Computed values

Si2Sn (P6/mmm, No. 191)
functional: PBE
density of states within about 0.2 eV of the Fermi level: 0.545 states/eV per atom
mean Fermi velocity: 11.07 10⁵ m/s

ordered Hf0.5Zr0.25Ti0.25Se2 (P-42m, No. 111)
functional: PBEsol
volume: 22.5 Å³/atom

B2NP (Pmm2), at 1 GPa
functional: HSE06@PBE
computed band gap: 1.92 eV

CO4Si (Cc, No. 9)
functional: RPBE
remark: doubtful
hole mass (harmonic mean over directions): 4.481 m_e

ClInLiP (P2/m, No. 10), at 3 GPa
functional: r2SCAN+D3(BJ)
volume: 19.0 Å³/atom

ordered Ge0.75Si0.25 (P-6m2, No. 187), +1.5% uniaxial strain along [0001]
functional: PET-OMAD-S (machine-learned potential)
lowest optical phonon at the zone centre (negative if imaginary): 51.13 cm⁻¹

β-H2Mg (Pa-3, No. 205)
functional: HSE06
computed smallest direct gap: 4.339 eV

Co6Nb7 μ phase, +1% uniaxial strain along [0001]
functional: PBEsol
lattice constant a: 4.898 Å
lattice constant c: 26.00 Å
density: 9.258 g/cm³
mean distance to the nearest neighbour: 2.523 Å
shortest distance from Nb to its first shell of neighbours: 2.501 Å
longest distance from Nb to its first shell of neighbours: 3.119 Å

O2PbSn (R3m, No. 160), +3% biaxial strain in the (0001) plane
functional: HSE06@PBE
computed band gap: 1.66 eV

Fe4HfSc (F-43m, No. 216), +1.5% biaxial strain in the (110) plane
functional: PET-OMat-S (machine-learned potential)
energy relative to the unstrained cell: 4.585 meV/atom
mean in-plane stress, positive in tension: 3.538 GPa

In2AsSb (P3m1), at 1.5 GPa
functional: LDA (VWN)
computed band gap: 0.00 eV
experiment: InAs0.50Sb0.50 (alloy, zinc blende, F-43m): band gap = 0.11 eV (film, 5 K, magneto-infrared transmission)

ordered In0.25Ga0.25Al0.5P (R3m, No. 160), +1.5% biaxial strain in the (10-10) plane, other dimensions held
functional: PBE+D3
energy relative to the unstrained cell: 5.614 meV/atom
mean in-plane stress, positive in tension: 2.603 GPa